r2SCAN gives Nb15Ba2O32 (R-3, #148) a volume of 12.8 Å³/atom.
r²SCAN+U gives OsAlCoO6 (P-31c, #163) a volume of 10.1 Å³/atom.
r2SCAN predicts that TaPdAcO6 (P-31c, #163) has a volume of 14.4 Å³/atom.
r2SCAN predicts that Ga3TcMg2 (R-3m, #166) has a volume of 16.7 Å³/atom.
r²SCAN+rVV10 gives C5H8ClN5O6 (P-1, #2) a volume of 9.0 Å³/atom.
r2SCAN predicts that Ru2HfSc (P4/mmm, #123) has a volume of 16.6 Å³/atom.
In the lab, Zn4Eu8Ba5O21 (I4/m) shows a volume of 14.84 Å³/atom (diffraction). r2SCAN predicts that Zn4Eu8Ba5O21 (I4/m, #87) has a volume of 14.8 Å³/atom.
r²SCAN+rVV10 predicts that AuCs2O2 (I4/mmm, #139) has a volume of 26.7 Å³/atom.
r2SCAN predicts that Sn2Pt2Pd3 (C2/m, #12) has a volume of 16.7 Å³/atom.
r2SCAN predicts that NbTiCP (P-6m2, #187) has a volume of 13.1 Å³/atom.
r²SCAN+U gives PuUNa2Br8 (P2/m, #10) a volume of 34.7 Å³/atom.
r2SCAN gives Mn2La2Si2C (C2/m, #12) a volume of 19.0 Å³/atom.